Simulation summary

[GGA-PBEsol] GaAl3N4 (space group Pm, #6), +2.25% biaxial strain in the (001) plane: calculated smallest direct gap = 3.141 eV [observed: Al0.75Ga0.25N (alloy, wurtzite, P63mc): band gap 5.25 eV (film, 300 K, deep-UV photoluminescence)]
[GW (G0W0 from PBE)] orthorhombic calcium chloride (space group Pnnm, #58), +2.4% biaxial strain in the (010) plane: calculated smallest direct gap = 8.125 eV [observed: unstrained CaCl2 (Pnnm): band gap 10.5 eV (single crystal, XPS and quantum yield)]
[PBEsol0] HfS2 (space group P63/mmc): calculated smallest direct gap = 2.384 eV
[GGA-PBE] body-centered tetragonal zinc(II) oxide: calculated smallest direct gap = 0.820 eV [observed: ZnO (P63mc): band gap 3.2 eV (300 K)]
[PBE+D3(BJ)] wurtzite zinc telluride (space group P6_3mc, #186): calculated smallest direct gap = 1.335 eV [observed: ZnTe (P63mc): band gap 2.3 eV (nanostructure, micro-photoluminescence of single nanowires at room temperature)]
[GGA-PBEsol] KO3Br (space group R3m), +1.5% shear strain between [0001] and [11-20]: calculated smallest direct gap = 3.496 eV
[r²SCAN] Sn2GeSiO8 (space group Cmmm): calculated smallest direct gap = 1.788 eV
[GGA-PBEsol] NaAg2Br2I (space group P3m1, #156), +3% biaxial strain in the (11-20) plane, other dimensions held: calculated smallest direct gap = 1.137 eV
[HSE06@PBE] K3Au3Sb2 (space group R-3m, #166), +0.75% uniaxial strain along [0001]: calculated smallest direct gap = 1.613 eV
[GW (G0W0 from PBEsol)] ScGa2AlO6 (space group R3, #146): calculated smallest direct gap = 5.738 eV
[HSE06@PBE] yttrium orthoaluminate (space group R-3, #148), at 4 GPa: calculated smallest direct gap = 6.818 eV
[PBE0] copper tungsten sulfide (space group P-42m, #111), +3% biaxial strain in the (001) plane: calculated smallest direct gap = 3.279 eV
[HSE06@PBE] stannic oxide (space group P6_3/mmc, #194): calculated smallest direct gap = 3.501 eV [observed: SnO2 (P42/mnm): band gap 3.5 eV (n-type electrode)]
[HSE06@PBE] CaSrSn2O6 (space group Fm-3m): calculated smallest direct gap = 3.384 eV
[PBE0] GaIn6P7 (space group R3m, #160): calculated smallest direct gap = 1.958 eV
[HSE] KNa2AsO4 (space group I-42m, #121): calculated smallest direct gap = 5.726 eV
[LDA] hexagonal diamond Si (space group P63/mmc): calculated smallest direct gap = 0.985 eV [observed: Si (Fd-3m): smallest direct gap 3.35 eV (298 K, unstrained, E0' transition at zone centre)]
[HSE] Sn2PbSi5 (space group P-42m, #111), on the lattice of Sn2GeSi5: calculated smallest direct gap = 0.510 eV
[GW (G0W0 from PBE)] yttrium trifluoride (space group Fm-3m, #225), on the lattice of BiF3: calculated smallest direct gap = 8.726 eV
[HSE06@PBE] valentinite (antimony(III) oxide), +4.5% biaxial strain in the (001) plane: calculated smallest direct gap = 3.232 eV [observed: unstrained Sb2O3 (Pccn): band gap 3.32 eV (powder, UV-Vis diffuse reflectance)]
[PBEsol0] In2ScAlN4 (space group Cm, #8): calculated smallest direct gap = 3.141 eV
[HSE06@PBE] CaMgF4 (space group Cmc2_1, #36): calculated smallest direct gap = 8.902 eV
[LDA] strontia (space group P6_3/mmc, #194), started as P63/mmc: calculated smallest direct gap = 2.595 eV [observed: SrO (Fm-3m): smallest direct gap 5.79 eV (at X, at an unstated temperature, by optical measurements, on a single crystal)]
[GGA-PBE] Li6Hf2S7 (space group C2/c, #15): calculated smallest direct gap = 1.935 eV